Computed values

DFT (r2SCAN) predicts that B2 PdCu (space group Pm-3m, No. 221) has a room-temperature resistivity of 4 uOhm cm. Experimentally, PdCu (Pm-3m) has a resistivity of 5.48 μΩ cm (polycrystal, 295 K, resistometry).
DFT (r2SCAN) gives platinum (Pt) (at 10 GPa) a room-temperature resistivity of 8 uOhm cm. As measured, Pt (fcc, Fm-3m) at ambient pressure has a resistivity of 9.8 μΩ cm (273 K).
DFT (PBEsol) gives Cu2 Ta1 Ti1 (space group Pmmm, No. 47) a room-temperature resistivity of 21 uOhm cm.
DFT (PBEsol) gives Nb2AlC MAX phase (space group P63/mmc, No. 194) a room-temperature resistivity of 16 uOhm cm. When Nb2AlC (P63/mmc) is measured, the resistivity is 29 μΩ cm (300 K).
DFT (PBEsol) gives LaB6 (space group Pm-3m) (at 10 GPa) a room-temperature resistivity of 5 uOhm cm. When LaB6 (simple cubic, CsCl-type, Pm-3m) at ambient pressure is measured, the resistivity is 15 μΩ cm (293 K).
DFT (PBEsol) predicts that LaIrSi3 (space group I4mm) (+1% biaxial strain in the (001) plane) has a room-temperature resistivity of 26 uOhm cm.
DFT (PBEsol) predicts that WC-type niobium nitride (at 1.5 GPa) (remark: doubtful) has a room-temperature resistivity of 30 uOhm cm. When NbN (phase not stated) at ambient pressure is measured, the resistivity is 58 μΩ cm.
DFT (PBEsol) predicts that vanadium diboride (VB2) (space group P6/mmm, No. 191) (on the lattice of TaB2) has a room-temperature resistivity of 25 uOhm cm. When unstrained VB2 (AlB2 type, P6/mmm) is measured, the resistivity is 23 μΩ cm.
DFT (PBEsol) predicts that CaCd (space group Pm-3m) (on the lattice of SrCd) has a room-temperature resistivity of 17 uOhm cm.
DFT (PBEsol) gives AlB2-type titanium diboride (space group P6/mmm, No. 191) a room-temperature resistivity of 6 uOhm cm. In the lab, it shows a resistivity of 6.6 μΩ cm (single crystal, 298 K).
DFT (PBEsol) gives Hf1 N1 Nb1 (space group P4/nmm, No. 129) a room-temperature resistivity of 25 uOhm cm.
DFT (r2SCAN) gives W2VN3 (space group P-6m2) (remark: doubtful) a room-temperature resistivity of 24 uOhm cm.
DFT (r2SCAN) gives fluorite-type platinum dialuminide (+3% biaxial strain in the (110) plane) a room-temperature resistivity of 8 uOhm cm.
DFT (PBEsol) gives TiRuAgCu (space group I-4m2) a room-temperature resistivity of 27 uOhm cm.
DFT (PBEsol) gives Ge1 Ti1 W1 (space group I4mm, No. 107) a room-temperature resistivity of 42 uOhm cm.
DFT (PBEsol) gives NaAlSi (space group P4/nmm) (-2% biaxial strain in the (001) plane) (remark: doubtful) a room-temperature resistivity of 126 uOhm cm. In the lab, unstrained NaAlSi (anti-PbFCl type, tetragonal, P4/nmm) shows a resistivity of 900 μΩ cm (single crystal, in the basal plane, 300 K, four-terminal resistivity).
DFT (PBEsol) gives lithium aluminide (LiAl) (space group Fd-3m, No. 227) (on the lattice of LiZn) a room-temperature resistivity of 31 uOhm cm. Experiment gives unstrained LiAl (Fd-3m) a resistivity of 27 μΩ cm (295 K).
DFT (PBEsol) predicts that Ti2AlC MAX phase (space group P63/mmc, No. 194) (+0.75% biaxial strain in the (0001) plane) has a room-temperature resistivity of 11 uOhm cm. Experiment gives unstrained Ti2AlC (P63/mmc) a resistivity of 36 μΩ cm (295 K).
DFT (PBEsol) predicts that Nb1 Si4 W1 (space group Cmmm, No. 65) has a room-temperature resistivity of 13 uOhm cm.
DFT (r2SCAN) predicts that aluminum (Al) (+1% uniaxial strain along [110], other dimensions held) has a room-temperature resistivity of 2 uOhm cm. When unstrained Al (Fm-3m) is measured, the resistivity is 2.65 μΩ cm (bulk metal).
DFT (PBEsol) gives B2 TiOs (space group Pm-3m) (on the lattice of TiMo) a room-temperature resistivity of 5 uOhm cm.
DFT (r2SCAN) gives NaCl-type scandium arsenide a room-temperature resistivity of 17 uOhm cm. Experiment gives it a resistivity of 219 μΩ cm (powder, 300 K, four-lead).
DFT (r2SCAN) predicts that cubic titanium carbide (+2.4% biaxial strain in the (001) plane, other dimensions held) has a room-temperature resistivity of 15 uOhm cm. When unstrained TiC (Fm-3m) is measured, the resistivity is 70 μΩ cm (ceramic, 293 K).
DFT (r2SCAN) gives In1 N1 Ni3 (space group Pm-3m, No. 221) (remark: doubtful) a room-temperature resistivity of 25 uOhm cm.
DFT (PBEsol) predicts that Sc1 Zr3 (space group Pm-3m, No. 221) has a room-temperature resistivity of 48 uOhm cm.
DFT (PBEsol) gives Al1 Cu2 Ru1 (space group F-43m, No. 216) (on the lattice of NiCu2Al) a room-temperature resistivity of 7 uOhm cm.
DFT (PBEsol) gives L11 PtCu (space group R-3m, No. 166) a room-temperature resistivity of 3 uOhm cm.
DFT (PBEsol) gives Mo1 Ru3 (space group P-6m2, No. 187) a room-temperature resistivity of 16 uOhm cm.
DFT (r2SCAN) gives Mo1 W1 (space group P4/nmm, No. 129) a room-temperature resistivity of 6 uOhm cm.
DFT (r2SCAN) predicts that HfRh3 (space group Pm-3m) has a room-temperature resistivity of 11 uOhm cm.
DFT (PBEsol) predicts that NbSiAs (space group P4/nmm) (-1.2% biaxial strain in the (001) plane) (remark: doubtful: the k-mesh, or the interpolation on it, may be too coarse) has a room-temperature resistivity of 34 uOhm cm. In the lab, unstrained NbSiAs (P4/nmm) shows a resistivity of 410 μΩ cm (300 K).
DFT (r2SCAN) predicts that D022 TaAl3 (space group I4/mmm) (remark: doubtful) has a room-temperature resistivity of 23 uOhm cm. Experiment gives it a resistivity of 141.9 μΩ cm.